{"formula": "CsBa6TiRu4O18", "sg": "P-3m1, no. 164", "xc": "PBEsol", "rigidity modulus [GPa]": 40, "E [GPa]": 101}
{"formula": "AgCo2O4(101) slab", "sg": "P2/m, no. 10", "xc": "r²SCAN", "surface energy σ [J/m2]": 0.76}
{"formula": "bismuth(III) oxide", "sg": "Pnma, no. 62", "xc": "r2SCAN+rVV10", "density [g cm⁻³]": 8.89, "E_hull (compound itself excluded from the hull) [meV/atom]": 46, "cohesive energy [eV per atom]": 3.99, "measured": "Bi2O3 (P21/c): cohesive energy 1735.6 kJ/mol, or 3.5977 eV per atom (298.15 K, enthalpy of atomisation at 298 K); Bi2O3 (α (bismite), P21/c): density 9.371 g/cm³ (298 K, X-ray density)"}
{"formula": "SmFe2Si2", "sg": "I4/mmm", "case": "(001) surface, no spin", "xc": "r²SCAN", "vacuum work function [eV]": 2.05}
{"formula": "Cr2W2O9", "sg": "R-3c, no. 167", "xc": "r2SCAN+U", "maximum on-site magnetic moment [Bohr magnetons]": 2.36, "saturation magnetic polarisation Js [T]": 0.00, "energy of the lowest non-ferromagnetic order relative to the ferromagnetic state [meV per magnetic atom]": -74}
{"formula": "Co3Ni", "sg": "P4/nmm, no. 129", "xc": "r²SCAN", "bulk modulus [GPa]": 215}
{"formula": "Ba4Ta6O13", "sg": "I4/mmm, no. 139", "xc": "r²SCAN", "bulk modulus [GPa]": 167}
{"formula": "InTeI", "sg": "Pmn2_1, no. 31", "xc": "r2SCAN+rVV10", "bulk modulus [GPa]": 17}
{"formula": "Li2Ca6YMg2Co4MnSi8O32", "sg": "P1, no. 1", "xc": "r²SCAN", "remark": "the magnetic order is undecided", "maximum on-site magnetic moment [Bohr magnetons]": 3.59, "saturation magnetic polarisation Js [T]": 0.14, "energy of the lowest non-ferromagnetic order relative to the ferromagnetic state [meV per magnetic atom]": -7}
{"formula": "Fe10GaAl5", "sg": "I422, no. 97", "xc": "r²SCAN", "density [g cm⁻³]": 6.27, "E_hull (compound itself excluded from the hull) [meV/atom]": 133, "cohesive energy [eV per atom]": 4.30, "DOS at the Fermi level [per eV per atom]": 0.45}
{"formula": "Mn2Os3Si", "sg": "Cmcm", "xc": "r²SCAN", "maximum on-site magnetic moment [Bohr magnetons]": 3.23, "saturation magnetic polarisation Js [T]": 0.89, "absolute value of the spin polarization at EF [%]": 100, "energy of the lowest non-ferromagnetic order relative to the ferromagnetic state [meV per magnetic atom]": 39}
{"formula": "Ti3NbC4", "sg": "Cmmm", "xc": "r²SCAN", "heat of formation [eV per atom]": -0.92}
{"formula": "BaSr4Te5(110) slab", "sg": "I4/mmm, no. 139", "xc": "r2SCAN+rVV10", "valence band maximum below the vacuum level [eV]": 4.67}
{"formula": "Ba4Zn2O", "sg": "P4/nmm", "xc": "r²SCAN", "volume [Å³ per atom]": 39.0}
{"formula": "LiTiTa3N5(010) slab", "sg": "Cmcm, no. 63", "xc": "r²SCAN", "vacuum work function [eV]": 3.69}
{"formula": "Ta4W4PtC4N3", "sg": "P-6m2, no. 187", "xc": "PBEsol", "rigidity modulus [GPa]": 218, "E [GPa]": 544}
{"formula": "MgRh5In4", "sg": "C2/m", "case": "neutral In vacancy", "xc": "r²SCAN", "change in total cell magnetization due to one vacancy [Bohr magnetons]": 0.00}
{"formula": "Ti7C4Bi3", "sg": "Immm, no. 71", "xc": "a learned potential, on a structure that the potential relaxed and DFT didn't", "V_MLIP (MLIP-relaxed geometry, not DFT-relaxed) [Å³ per atom]": 15.90, "formation energy from a machine-learning potential on its own relaxed structure without DFT relaxation [eV per atom]": -0.635, "ΔE_MLIP vs. competing phases (MLIP-relaxed, not DFT-relaxed) [meV/atom]": 23}
{"formula": "Pa2CBr(0001) slab", "sg": "R-3m, no. 166", "xc": "r2SCAN+rVV10", "vacuum work function [eV]": 4.19}
{"formula": "LiZrIrSi", "sg": "F-43m", "xc": "PBEsol", "rigidity modulus [GPa]": 79, "E [GPa]": 206}
{"formula": "zinc molybdate", "sg": "I-4, no. 82", "xc": "r2SCAN+U", "volume [Å³ per atom]": 25.0, "measured": "ZnMoO4 (P-1): volume 14.27 Å³/atom (diffraction)"}
{"formula": "Sc2TeI4", "sg": "C2/m, no. 12", "xc": "r2SCAN+rVV10", "bulk modulus [GPa]": 16}
{"formula": "TiTaAuN", "sg": "P-3m1, no. 164", "xc": "PBEsol", "bulk modulus [GPa]": 215}
{"formula": "SrSc5Ru4", "sg": "P4/nmm, no. 129", "xc": "r²SCAN", "magnetization M [Bohr magnetons per atom]": 0.00}